Simulation summary

## ordered BaMg$_{0.5}$Cd$_{0.5}$ZnSe$_3$ (space group C2/m), +1.6% biaxial strain in the (010) plane
DD-RSH-CAM results
computed band gap: 3.24 eV

## NaAgO2 (space group C2/c)
DFT-r2SCAN results
lowest optical phonon at the zone centre (negative if imaginary): 112.7 cm⁻¹
mean electronic relative permittivity: 4.678
long-wavelength refractive index (mean over directions): 2.163

## Ti$_2$AgAl$_8$ (space group P4/mmm)
DFT-PBEsol results
remark: without LO-TO splitting
top optical phonon: 351 cm⁻¹

## Zr$_2$Co$_2$Ag (space group Immm)
DFT-r2SCAN results
density of states within about 0.2 eV of the Fermi level: 0.560 states/eV per atom
spin polarisation near the Fermi level: -1.41 %
largest spin moment on one atom: 0.943 μB

## VTaGe4 (space group C2/m), at 10 GPa
DFT-HSE06 results
volume: 14.4 Å³ per atom

## LuCoH$_6$ (space group R$\bar{3}$m)
BLYP results
computed smallest direct gap: 1.893 eV

## potassium telluride (space group Fm$\bar{3}$m)
MN12-SX results
computed smallest direct gap: 2.257 eV

## barium zirconate (space group Cmmm)
MACE-MPA-0 (machine-learned potential) results
remark: without LO-TO splitting
top optical phonon: 634 cm⁻¹
experiment: BaZrO3 (cubic perovskite, Pm-3m): highest zone-centre phonon = 516 cm⁻¹ (single crystal, infrared reflectivity with Kramers-Kronig analysis)

## CuAg (space group I4$_1$/amd)
DFT-r2SCAN results
density: 9.858 g/cm³
mean distance to the nearest neighbour: 2.700 Å
lattice constant a: 3.819 Å
lattice constant c: 7.920 Å
mean distance from the Cu site to its 12 nearest neighbours: 2.734 Å
experiment: CuAg (amorphous): density = 9.75 g/cm³ (metallic glass)

## ordered In$_{0.5}$Ga$_{0.5}$P$_{0.25}$Sb$_{0.75}$ (space group R3m)
GAM results
energy of formation: -0.09 eV per atom

## K$_2$BaMnBr$_6$ (space group P$\bar{3}$m1)
MACE-MPA-0 (machine-learned potential) results
energy of formation: -1.71 eV per atom

## TiNi$_4$ (space group I4/m)
HISS results
lowest optical phonon at the zone centre (negative if imaginary): 158.7 cm⁻¹

## CoZn$_3$Te$_4$ (space group P$\bar{4}$2m)
HISS results
computed band gap: 2.73 eV

## NaLiCdO$_2$ (space group P3m1), +1.5% biaxial strain in the (11-20) plane
DFT-r2SCAN results
volume: 12.6 Å³ per atom

## chalcopyrite AgGaS2 (space group I-42d)
B1WC results
computed smallest direct gap: 2.101 eV
experiment: band gap = 2.55 eV (chalcopyrite)

## K$_5$AgO$_2$Po (space group P4/mmm)
DFT-r2SCAN results
lowest optical phonon at the zone centre (negative if imaginary): 59.09 cm⁻¹
mean electronic relative permittivity: 3.376
long-wavelength refractive index (mean over directions): 1.837

## Zr$_3$Ti$_3$Al$_2$Si (space group P$\bar{6}$2m), on the lattice of Zr3Ti3Sn2Si
HISS results
computed band gap: 0.00 eV

## La$_2$Ni$_2$O$_3$N (space group Fmmm)
DFT-r2SCAN results
volume: 13.1 Å³ per atom

## Co$_3$RhFe$_2$Ga$_2$ (space group Fmmm)
MACE-MPA-0 (machine-learned potential) results
energy of formation: -0.21 eV per atom

## Ta$_2$Co (space group I4/mcm)
DFT-r2SCAN results
lattice constant a: 6.078 Å
lattice constant c: 4.969 Å
density: 15.23 g/cm³
mean distance to the nearest neighbour: 2.559 Å
mean distance from Co to its 10 nearest neighbours: 2.574 Å
experiment: a = 6.116, c = 4.969 Å (diffraction)

## CuZnAs (space group P6$_3$mc), +2.4% biaxial strain in the (11-20) plane, other dimensions held
DFT-PBEsol results
density of states within about 0.2 eV of the Fermi level: 0.118 states/eV per atom
energy relative to the unstrained cell: 10.01 meV/atom
mean in-plane stress, positive in tension: 3.606 GPa

## NiPdZn$_2$As$_2$ (space group P$\bar{4}$m2), -1.5% uniaxial strain along [100]
BEEF-vdW results
volume: 17.0 Å³ per atom

## CaPdSb2O6 (space group R3)
DFT-r2SCAN results
remark: doubtful: this method may have relaxed the cell to another structure than the given one
volume: 15.2 Å³ per atom

## Y$_2$S$_2$Te (space group Immm)
DFT-r2SCAN results
lowest optical phonon at the zone centre (negative if imaginary): 40.58 cm⁻¹